Calculated properties

PET-OMAD-S (machine-learned potential) run on NaAlTe2 in I4/mcm, +4.5% uniaxial strain along [100] finished: mean atomic volume = 28.3 Å³ per atom
GW (G0W0@PBE) run on InAlAsP in Pmm2 finished: computed smallest direct gap = 1.504 eV
optB88-vdW run on CuBiOTe in P4/nmm finished: computed VBM–CBM gap = 0.00 eV; vs experiment: band gap 0.4 eV (optical measurement)
DFT (PBE) run on Ca4BiNbS8 in C2/m finished: minimum optical phonon frequency ω_min at the Γ point (imaginary modes negative) = -212.5 cm^-1
MACE-MPA-0 (machine-learned potential) run on MgCd2ZnO4 in Pm finished: Voigt–Reuss–Hill shear modulus = 27.99 GPa, Young's modulus E in the Hill approximation = 76.59 GPa, ν (Hill average) = 0.368, longitudinal wave velocity of the polycrystalline aggregate = 4.952 km s⁻¹, transverse elastic wave velocity in the polycrystal = 2.264 km s⁻¹, elastic-constant Debye temperature TD = 312.3 K
PET-MAD-S 1.6+D3(BJ) (machine-learned potential) run on YSc2InN4 in P2/m finished: mean atomic volume = 12.4 Å³ per atom
vdW-DF-cx run on K2NiF4-type C2S in I4/mmm, +1% (110) biaxial strain finished: ΔE vs. the undeformed cell = 2.604 meV/atom, mean in-plane normal stress in the tension-positive convention = 3.806 GPa
DFT (r2SCAN) run on WMo2N3 in Cmc21, external pressure of 5 GPa finished: lattice parameter along the a axis = 2.830 Å, unit-cell parameter b = 14.74 Å, unit-cell edge length c = 5.702 Å, density = 11.66 g/cm3, nearest-neighbor distance averaged over all atoms = 2.158 Å, shortest center-to-vertex distance in the N coordination polyhedron = 2.145 Å
DFT (LDA) run on AlAgTe2 in P-421m finished: minimum optical phonon frequency ω_min at the Γ point (imaginary modes negative) = -97.85 cm^-1
DFT (PBE) run on PdGeAs in F-43m, same cell size and shape as NiGeAs finished: minimum optical phonon frequency ω_min at the Γ point (imaginary modes negative) = 182.4 cm^-1
DFT (PBEsol) run on Mn2P2S3Te3, sheet, +2% biaxial strain in its plane finished: electronic DOS in a window of about ±0.2 eV centered on the Fermi energy = 0.394 states/eV per atom, DOS spin polarization near EF = 55.30 %, maximum atom-resolved spin moment = 3.816 Bohr magnetons, ΔE vs. the undeformed cell = 5.674 meV/atom, avg. in-plane σ2D (tension > 0) = 1.412 N/m
DFT (PBE) run on lanarkite (Pb2SO5) finished: shortest center-to-vertex distance in the Pb coordination polyhedron = 2.312 Å, longest Pb–X distance (X = first-shell neighbor) = 2.797 Å